formula	symmetry	system	observed	method	remark	result
Sc8Te(10-10) surface	P-62m	thickness t = 21.7 Å	-	r2SCAN	-	mean distance to the nearest neighbour 3.038 Å; distance between the film's outermost nuclei 20.04 Å; shortest distance between two atoms 2.903 Å
monoclinic AlNbO4(110) surface	C2/m	thickness t = 3.6 Å	-	HSE06	-	mean distance to the nearest neighbour 1.823 Å; distance between the film's outermost nuclei 2.916 Å; shortest distance between two atoms 1.784 Å
Ti2NbRu3	-	(110) film, about 9 Å thick ({110} on the underlying cubic axes), with Co for the outermost Ru	-	PBEsol	-	density of states within about 0.2 eV of the Fermi level 0.737 states/eV per atom
NbIr3	Pm-3m	Rh substituting for Ir, 1 in 24	-	PBEsol	-	substitution energy 0.09 eV
Pt8Ag	P-31m	-	-	rMS-RPBEl	doubtful: it includes the strain energy of another functional's geometry	energy of formation 0.03 eV per atom
Ba2CdAsBi	Cmc21	(110) surface, 13.7 Å film	-	PBEsol	-	electron affinity 2.22 eV
LaNi2Al5	Immm	(010) surface, 14.0 Å film	-	SG4	-	density of states within about 0.2 eV of the Fermi level 0.434 states/eV per atom
MgMnPd6(100) surface	I4mm	thickness t = 7.8 Å	-	PBEsol	-	density of states within about 0.2 eV of the Fermi level 0.908 states/eV per atom; spin polarisation near the Fermi level 3.74 %; largest spin moment on one atom 4.084 μB
B11 TiAu	-	Zn replacing Au (Zn(Au)), 1/16 substitution	-	PET-MAD-S 1.6 (machine-learned potential)	-	substitution energy 0.59 eV
Ga2SnBi2	I4/mmm	Sb substituting for Bi, 1 in 10	-	r2SCAN	-	density of states within about 0.4 eV of the Fermi level 0.501 states/eV per atom
Ti3Ir(010) surface	Immm	thickness t = 8.8 Å	-	r2SCAN	-	surface energy 2.20 J/m²
La3Se4	I-43d	Ba substituting for La, 1 in 12	-	PBEsol	-	substitution energy -0.06 eV
Mg3Y2Sc(110) surface	P4/mmm	thickness t = 10.4 Å	-	mTASK	-	work function 3.41 eV
CdAt3	C2	Br substituting for At (site 1 of 4), 1 in 24	-	HSE06	doubtful: it includes the strain energy of another functional's geometry	substitution energy -0.11 eV
Ba2MgAu6Al	R-3m	-	-	HSE06	doubtful: it includes the strain energy of another functional's geometry	energy of formation -0.57 eV per atom
HfWSi	Pnma	Sb replacing Si (Sb(Si)), 1/8 substitution	-	PET-OMat-S (machine-learned potential)	-	substitution energy 2.05 eV
Ca2Pt2Pd2P3	I-4m2	-	-	r2SCAN	-	density of states within about 0.4 eV of the Fermi level 0.359 states/eV per atom
YTi2Ni9	R-3m	-	-	r2SCAN	-	volume 12.6 Å³ per atom
Ge6SSeTe4	Pm	neutral native Se interstitial (Se(i)), 24-site supercell, all Δμ = 0 relative to the elemental phases	-	BEEF-vdW	doubtful: it includes the strain energy of another functional's geometry	defect formation energy 1.53 eV
Mg2GeO4	Pbam	neutral native O interstitial (O(i)), cell size N_atoms = 28	Mg2GeO4 (spinel, Fd-3m): optical gap 5.1 eV (film, spectroscopic ellipsometry)	r2SCAN	doubtful: this method may have relaxed the cell to another structure than the given one	calculated widest gap near the Fermi level 4.103 eV; calculated gap between filled and empty levels 4.103 eV
Mn5FeCo6	Cmmm	(010) surface, 17.9 Å film	-	r2SCAN+rVV10	doubtful: it includes the strain energy of another functional's geometry	surface energy 2.74 J/m²
Mg2AgInSe4(010) surface	Cm	thickness t = 6.4 Å	-	BLYP	doubtful: it includes the strain energy of another functional's geometry	surface energy 0.32 J/m²
Ca2RhF8(001) surface	C2/m	thickness t = 8.5 Å	-	HSE12s	doubtful: this k-mesh is coarse for a metal	ionization potential 8.51 eV
K2CdGeO4	I-4	(100) surface, 5.9 Å film	-	PBEsol	-	ionization potential 4.35 eV
Zr4PtCu	P4/mmm	neutral Pt-on-Zr antisite (14-fold site), 24-atom cell, from the pure elements	-	HSE06	doubtful: it includes the strain energy of another functional's geometry	defect formation energy -0.24 eV
orthorhombic CaGe2O5	-	Nb replacing Ge (Nb(Ge)) (6-fold site), 1/8 substitution	-	HSE06	-	calculated widest gap near the Fermi level 2.958 eV; calculated gap between filled and empty levels 1.496 eV; net spin moment of the cell 1 μB; largest spin moment on one atom 0.529 μB
NiCu2Zn3	P-3m1	-	-	PBEsol	-	density of states within about 0.4 eV of the Fermi level 0.363 states/eV per atom
TaNb2WCo8	P3m1	neutral Nb monovacancy (V(Nb)) (next to 12 Co, 1 Nb and 3 Ta), cell size N_atoms = 36	-	r2SCAN	-	mean outward shift of the defect site's first shell of neighbours -0.051 Å; largest shift of a host atom 0.215 Å
LaIrSn3(100) surface	I4mm	thickness t = 11.9 Å	-	PET-OMAD-S (machine-learned potential)	-	surface energy 0.76 J/m²
Y3PtAl3Si2	P-62m	(10-10) surface, 17.8 Å film	-	r2SCAN	-	density of states within about 0.2 eV of the Fermi level 0.327 states/eV per atom
Sc2Ni12P7	P-6	neutral P monovacancy (V(P)) (3-fold site), 42-site supercell, all Δμ = 0 relative to the elemental phases	-	HSE06	doubtful: it includes the strain energy of another functional's geometry	defect formation energy 1.92 eV
BiTaO4	Cm	-	BiTaO4 (Pnna): volume 13.72 Å³/atom (diffraction)	PBEsol	-	volume 15.1 Å³ per atom